At the hybrid DFT (HSE06) level, Ti2VPt (P4/mmm) (remark: without LO-TO splitting) shows a top optical phonon of 319 cm-1.
According to r2SCAN+D3(BJ), AgNCO (P21/m) (+2% biaxial strain in the (001) plane, other dimensions held) (remark: without LO-TO splitting) has a top optical phonon of 2235 cm-1. Experimentally, unstrained AgNCO (P21/m) has a highest zone-centre phonon of 2152 cm⁻¹ (powder, FT-IR absorption).
At the r2SCAN+SOC level, ordered LaGe0.5Si0.5 (Pmc21) shows an energy of formation of -0.9 eV/atom.
At the HISS level, BaTiSe3 (P4mm) shows a volume of 26 Å³/atom.
According to PET-OMat-S (machine-learned potential), ZrNiAuAl (P-3m1) has a volume of 17 Å³/atom.
According to DFT (r2SCAN), TiZrCrRu (P4mm) has a volume of 16 Å³/atom.
At the DFT (PBEsol) level, Al3PSb2 (P3m1) (remark: without LO-TO splitting) shows a top optical phonon of 413 cm-1.
According to hybrid DFT (HSE06), W3Te (Pm-3n) has a computed band gap of 0.0 eV.
According to DFT-LDA, WC-type molybdenum phosphide (+1.6% uniaxial strain along [1-100]) (remark: without LO-TO splitting) has a top optical phonon of 420 cm-1. As measured, unstrained MoP (P-6m2) has a highest zone-centre phonon of 409 cm⁻¹ (single crystal, Raman at room temperature).
According to r2SCAN+D3(BJ), ordered HfS0.5SeTe0.5 (P3m1) has a volume of 26 Å³/atom.
At the SevenNet-0 (machine-learned potential) level, MgLaAg2Zn2 (P-3m1) shows an energy of formation of -0.3 eV/atom.
At the PET-OMAD-S (machine-learned potential) level, TiPdAl (P63/mmc) (remark: without LO-TO splitting) shows a top optical phonon of 326 cm-1.
At the DFT (r2SCAN) level, θ-alumina (C2/m) (-1% uniaxial strain along [010]) (remark: without LO-TO splitting) shows a top optical phonon of 847 cm-1. Experiment gives unstrained Al2O3 (corundum, R-3c) a highest zone-centre phonon of 751 cm⁻¹ (ceramic, Raman backscattering).
At the PET-MAD-S 1.6 (machine-learned potential) level, α-silver gallium oxide shows a volume of 12 Å³/atom. Experimentally, AgGaO2 (Pna21) has a volume of 13.59 Å³/atom (293 K, diffraction).
At the DFT (r2SCAN) level, Na4BaP2 (R-3m) (remark: without LO-TO splitting) shows a top optical phonon of 250 cm-1.
According to rVV10, InPS3 (Cmc21) has a lowest optical phonon at the zone centre (negative if imaginary) of -153.9 cm⁻¹.
At the HSE03 level, MgScTiCSn (Pmmm) (+1.5% uniaxial strain along [010]) shows a computed band gap of 0.0 eV.
At the AM05 level, InZn2Sn (Fm-3m) shows a density of states within about 0.2 eV of the Fermi level of 0.439 states/eV per atom.
At the TM level, Pd2GaAl2 (P-3m1) shows a density of states within about 0.2 eV of the Fermi level of 0.240 states/eV per atom.
At the LAK level, Ni5Sb (Cmmm) shows a density of states within about 0.4 eV of the Fermi level of 1.248 states/eV per atom.
According to DFT (r2SCAN), ZrTa2NbSi2 (Cm) (remark: doubtful) has a Drude plasma energy (mean over directions) of 3.962 eV.
At the optB88-vdW level, SrCaAg2 (P4/mmm) shows a computed band gap of 0.0 eV.
At the DFT (r2SCAN) level, CoIr2Si6 (P-3m1) shows a density of states within about 0.2 eV of the Fermi level of 0.314 states/eV per atom.
At the DFT (PBEsol) level, W2IrNi (P4/mmm) shows a bulk modulus of 323 GPa.
At the vdW-DF2 level, Mg2Pt3Zn3 (Amm2) shows a computed band gap of 0.0 eV.
According to DFT (PBEsol), Ca3Hf2ZrO9 (Cmmm) (remark: doubtful) has a hole mass (harmonic mean over directions) of 1.329 m_e.
According to r2SCAN+D3(BJ), tellurium trioxide (TeO3) (Pnnm) (remark: doubtful) has a volume of 12 Å³/atom. Measurements on TeO3 (R-3c) find a volume of 11.27 Å³/atom (diffraction).
According to DFT-LDA, Sc2Se (P4/nmm) (on the lattice of Sc2S) has a density of states within about 0.2 eV of the Fermi level of 0.917 states/eV per atom.
At the SevenNet-0 (machine-learned potential) level, Be4SO3 (Amm2) (-1% biaxial strain in the (001) plane) shows a volume of 9 Å³/atom.
According to hybrid DFT (HSE06), IrCuAl3 (I4mm) has a density of states within about 0.2 eV of the Fermi level of 0.260 states/eV per atom, a shear modulus (Hill average) of 40.29 GPa, a Young's modulus (Hill average) of 110.4 GPa, an elastic constant C11 of 251.1 GPa, an elastic constant C12 of 93.89 GPa and an elastic constant C13 of 115.0 GPa.
According to N12, CaY2P (R-3m) has a volume of 30 Å³/atom.
At the DFT (r2SCAN) level, MoW2B6 (R-3m) shows a volume of 9 Å³/atom.